DFT results

Crystal & Symmetry & Case & Functional & Remark & Result & measured \\
\hline
layered LiCoO2 & R-3m & neutral Li vacancy, 28-atom cell & r2SCANh & - & calculated widest gap near the Fermi level 2.499 eV; calculated gap between filled and empty levels 0.000 eV; net spin moment of the cell 1 μB; largest spin moment on one atom 0.114 μB & - \\
stannite Cu₂HgSiTe₄ & - & boron substitutional on silicon, substitution level 1/4 & r2SCAN & - & calculated widest gap near the Fermi level 0.319 eV; calculated gap between filled and empty levels 0.000 eV & - \\
PbCdSSe & R3m & Bi substituting for Pb, 1 in 7 & r2SCAN & - & calculated widest gap near the Fermi level 0.826 eV; calculated gap between filled and empty levels 0.000 eV & - \\
Sc₃InN₄ & I4/mmm & - & PW91 & - & calculated widest gap near the Fermi level 0.620 eV; calculated gap between filled and empty levels 0.620 eV & - \\
HfSiO4 & F-43m & Bi substituting for Hf, 1 in 4 & HSE06@PBE & - & calculated widest gap near the Fermi level 3.945 eV; calculated gap between filled and empty levels 1.553 eV; net spin moment of the cell 1 μB; largest spin moment on one atom 0.140 μB & undoped HfSiO4 (amorphous): band gap = 6.0 eV \\
HfTiS₂Se₂ & P3m1 & phosphorus substitutional on selenium (next to 3 Hf), substitution level 1/8 & HSE06 & - & calculated widest gap near the Fermi level 0.380 eV; calculated gap between filled and empty levels 0.000 eV & - \\
Ta₂O₅ & Pbam & neutral copper at an interstitial site, 28-atom simulation cell & PBE & - & calculated widest gap near the Fermi level 2.634 eV; calculated gap between filled and empty levels 0.000 eV & undoped Ta2O5 (phase not stated): band gap = 4.2 eV (300 K) \\
Al₃AsSb₂ & Cm & neutral antimony on the aluminum site (next to 1 As and 3 Sb), 30-atom simulation cell & r2SCAN & - & calculated widest gap near the Fermi level 0.700 eV; calculated gap between filled and empty levels 0.249 eV & - \\
AgCl & R-3m & at a (111) biaxial strain of +2.4% & PBEsol & - & calculated widest gap near the Fermi level 0.664 eV; calculated gap between filled and empty levels 0.664 eV & unstrained AgCl (Fm-3m): band gap = 3.2 eV (indirect) \\
In2AlGaO6 & R3 & Cd substituting for Al, 1 in 4 & PBE & - & calculated widest gap near the Fermi level 1.561 eV; calculated gap between filled and empty levels 0.000 eV & - \\
Y₂GeSiO₇ & Cm & neutral silicon-site vacancy, 55-atom simulation cell & PBE0 & doubtful & calculated widest gap near the Fermi level 3.810 eV & - \\
aktashite (Cu₆Hg₃As₄S₁₂) & - & - & BLYP & - & calculated widest gap near the Fermi level 0.549 eV; calculated gap between filled and empty levels 0.549 eV & - \\
Mg₂ZnO₃ & P-3m1 & - & HSE06@PBE & - & calculated widest gap near the Fermi level 4.992 eV; calculated gap between filled and empty levels 4.992 eV & - \\
alpha-BiFeO₃ & - & titanium substitutional on iron, substitution level 1/6 & RPBE & doubtful: the moment doesn't fit the electron count, so bands are partly filled on this k-mesh & calculated widest gap near the Fermi level 1.142 eV; calculated gap between filled and empty levels 0.000 eV & - \\
Bi₃SbTe₆ & R3m & germanium substitutional on bismuth (site 2 of 3), substitution level 1/12 & rev-vdW-DF2 & - & calculated widest gap near the Fermi level 0.314 eV; calculated gap between filled and empty levels 0.000 eV & - \\
In₃GaS₄ & P3m1 & mercury substitutional on indium (site 1 of 3), substitution level 1/12 & HSE06+D3(BJ) & doubtful & calculated widest gap near the Fermi level 1.176 eV; net spin moment of the cell 0.500 μB; largest spin moment on one atom 0.044 μB & - \\
Ba₃BPO₃ & P6₃/mmc & germanium substitutional on phosphorus, substitution level 1/6 & r2SCAN & - & calculated widest gap near the Fermi level 1.355 eV; calculated gap between filled and empty levels 0.000 eV & - \\
MoWSe4 & P-3m1 & V substituting for W, 1 in 6 & PBE+D3(BJ) & doubtful: the moment doesn't fit the electron count, so bands are partly filled on this k-mesh & calculated widest gap near the Fermi level 0.369 eV; calculated gap between filled and empty levels 0.000 eV & Mo0.5W0.5Se2 (monolayer, P63/mmc): optical gap = 1.63 eV (monolayer, 12 K, photoluminescence) \\
WSeS & C2/m & neutral sulfur on the selenium site (site 1 of 2), 24-atom simulation cell & HSE06@PBE & - & calculated widest gap near the Fermi level 1.370 eV; calculated gap between filled and empty levels 1.370 eV & WSeS (P3m1): optical gap = 1.84 eV (film, 1 layer, photoluminescence band centre) \\
HfSnGe2O8 & I-4 & F substituting for O (2-fold site), 6.25% F & PBE & - & calculated widest gap near the Fermi level 1.378 eV; calculated gap between filled and empty levels 0.000 eV & - \\
In₃GaSe₃S & P3m1 & tellurium substitutional on sulfur, substitution level 1/4 & r2SCAN+rVV10 & - & calculated widest gap near the Fermi level 0.942 eV; calculated gap between filled and empty levels 0.942 eV & - \\
In3GaAl2N6 & P1 & neutral Ga-on-Al antisite (site 2 of 2), 24-atom cell & PBEsol & doubtful: it relaxed to a cell whose proportions differ from the given one's by over 8% & calculated widest gap near the Fermi level 0.798 eV; calculated gap between filled and empty levels 0.798 eV & - \\
B₃N₂P & Cm & oxygen substitutional on nitrogen (site 1 of 4), substitution level 1/12 & LDA & doubtful & calculated widest gap near the Fermi level 0.278 eV & - \\
Na₂CuP & Cmcm & selenium substitutional on phosphorus, substitution level 1/8 & AM05 & doubtful & calculated widest gap near the Fermi level 0.675 eV & - \\
Al2GeSiO7 & Cm & Sb substituting for Si, 1 in 4 & r2SCAN+rVV10 & - & calculated widest gap near the Fermi level 1.801 eV; calculated gap between filled and empty levels 1.120 eV & - \\
GaAl3P2As2 & Pm & Sn substituting for Ga, 1 in 4 & HSE06 & - & calculated widest gap near the Fermi level 1.645 eV; calculated gap between filled and empty levels 0.000 eV & - \\
La2YAlO6 & R-3 & N substituting for O, 8.33% N & PBEsol & - & calculated widest gap near the Fermi level 3.111 eV; calculated gap between filled and empty levels 0.406 eV & - \\
MgLu₂S₄ & I4₁/amd & antimony substitutional on magnesium, substitution level 1/4 & PBE & - & calculated widest gap near the Fermi level 0.953 eV; calculated gap between filled and empty levels 0.000 eV & - \\
MgCdTe₂ & P3m1 & - & LDA & - & calculated widest gap near the Fermi level 1.023 eV; calculated gap between filled and empty levels 1.023 eV & - \\
2H-SiC & P6₃mc & - & HSE06@PBE & - & calculated widest gap near the Fermi level 3.204 eV; calculated gap between filled and empty levels 3.204 eV & band gap = 3.33 eV (2H) \\
GeSi₃O₈ & P2/m & phosphorus substitutional on oxygen (site 1 of 4), 6.25% P doping & HSE06@PBE & - & calculated widest gap near the Fermi level 1.357 eV; calculated gap between filled and empty levels 1.314 eV; net spin moment of the cell 1 μB; largest spin moment on one atom 0.288 μB & - \\
LiAuS & Fddd & neutral lithium-site vacancy, 24-atom simulation cell & PBE & - & calculated widest gap near the Fermi level 1.645 eV; calculated gap between filled and empty levels 0.000 eV & - \\